First-principles data

Calculations on zircon thorium germanate with DFT-PBEsol yield a second-order elastic constant C44 of 52.28 GPa, a ν_H of 0.352, a polycrystalline longitudinal sound velocity of 5.779 km/s, a v_t (polycrystal) of 2.764 km/s and a θ_D^el of 381.6 K.
With rigid-ion Morse (force field), we obtain for the (11-20) surface plane of ordered Mg0.25Zn0.75O (R3m, no. 160) (d_slab = 6.4 Å) a surface energy γ of 1.28 J/m^2.
Calculations on the (100) surface plane of zinc sulfate (ZnSO4) (I-4, no. 82) (d_slab = 10.0 Å) with DFT-PBE yield an electron affinity (EA) of 4.00 eV.
With RPBE, we obtain for a neutral Si vacancy in HfSiO4 (Cmmm) (24-atom cell) a total magnetic moment per cell of 3.997 Bohr magnetons and a max. atomic spin moment m_s of 0.555 Bohr magnetons.
Calculations on an isolated sheet of ordered In0.5Ga0.5S0.5Se0.5 (Cm, no. 8) (2 ML) with vdW-DF2 yield a calculated E_g of 1.36 eV.
Calculations on a neutral missing Pt atom (V_Pt) in a sheet of platinum diselenide (PtSe2) (cell size N_atoms = 36) with DFT-HSE06 yield a calculated widest band gap in the vicinity of the Fermi level of 1.062 eV and a calculated energy of the lowest unoccupied state relative to the highest occupied state of 1.062 eV.
With GLLB-SC, we obtain for an isolated sheet of delta-gallium selenide (P63mc, no. 186) (2 ML) an electron effective mass of 0.16 mₑ.
With DFT-PBE, we obtain for an isolated sheet of SnZrSSe3 (Cm, no. 8) (2 ML) (remark: doubtful) an electron affinity (EA) of 5.32 eV.
Calculations on a neutral missing Sb atom (V_Sb) (6-fold site) in Bi2SbTe3 (P3m1, no. 156) (cell size N_atoms = 36) with PBE+D3(BJ) yield a mean outward relaxation of the nearest neighbours around the defect of -0.022 Å and a maximum host-atom displacement of 0.144 Å.
Calculations on a (11-20) surface slab of CuAl (~10 Å thick, outermost Al replaced by Sn) with r2SCAN+D3(BJ) yield a calculated E_g of 0.00 eV.
When TiO2 (rutile, P42/mnm) is measured, the electron affinity is 4 eV. With DFT-PBEsol, we obtain for the (110) surface plane of rutile titanium dioxide (d_slab = 9.6 Å) an electron affinity (EA) of 5.97 eV.
Measurements on GaTe0.5Se0.5 (alloy, monoclinic, C2/m) find a band gap of 1.8 eV (nanostructure, photoluminescence). Calculations on a neutral Te-on-Se antisite defect (Te_Se) in ordered GaTe0.5Se0.5 (P63mc, no. 186) (cell size N_atoms = 72) with HSE06@PBE yield a calculated widest band gap in the vicinity of the Fermi level of 1.075 eV and a calculated energy of the lowest unoccupied state relative to the highest occupied state of 1.075 eV.
With DFT-PBE, we obtain for the (11-20) surface of CrCdSTe (P3m1) (7.6 Å film) a max. atomic spin moment m_s of 3.070 Bohr magnetons.
With PBE+D3(BJ), we obtain for a neutral missing Al atom (V_Al) (next to 1 Al and 3 Se) in ordered AlSe0.5S0.5 (P-6m2, no. 187) (cell size N_atoms = 32) a mean outward relaxation of the nearest neighbours around the defect of -0.677 Å and a maximum host-atom displacement of 1.246 Å.
With HSE06@PBE, we obtain for the (11-20) surface plane of potassium lutetium sulfide (KLuS2) (R-3m, no. 166) (d_slab = 8.0 Å) a calculated minimum direct band gap of 3.655 eV.
With DFT-PBE, we obtain for the (11-20) surface plane of BiPt2Lu2Sb (R3m, no. 160) (d_slab = 9.2 Å) (remark: doubtful: it includes the strain energy of another functional's geometry) a surface energy γ of 1.14 J/m^2.
With RPBE, we obtain for the (100) surface plane of silver selenide (Ag2Se) (Cmcm, no. 63) (d_slab = 9.0 Å) an ionization potential of 5.18 eV.
When SiO2 (amorphous) is measured, the electron affinity is 0.9 eV (298 K). Calculations on the (001) surface plane of rutile-type silica (d_slab = 6.7 Å) with HSE06@PBE yield an electron affinity (EA) of 3.87 eV.
With PBE+D3(BJ), we obtain for Br at the Te position (Br_Te) in MoTaS2Te2 (P-6m2, no. 187) (site fraction 1/8) a lattice parameter a of 3.313 Å, a lattice constant c of 13.17 Å, an average bond length at the dopant site (3 nearest neighbors) of 2.626 Å and a relative change in volume per atom of 1.263 %.
Calculations on the (010) surface plane of Bi2In2Ni3 (C2/m, no. 12) (d_slab = 10.4 Å) with DFT-PBE yield a surface energy γ of 0.82 J/m^2.
Calculations on the (11-20) surface of Cd2PI (R3m) (4.3 Å film) with DFT (LDA) (remark: doubtful: it includes the strain energy of another functional's geometry) yield a surface energy γ of 0.37 J/m^2.
Calculations on an isolated sheet of ordered W0.5Mo0.5STe (Cm, no. 8) (1 layer thick) with PBE0@PBE yield a calculated E_g of 2.32 eV.
Calculations on an isolated sheet of carbon (C) with PW91 yield an electron work function of 4.26 eV.
With DFT (LDA), we obtain for the (100) surface plane of Cu2NI (I-4m2, no. 119) (d_slab = 3.5 Å) an electron work function of 5.26 eV.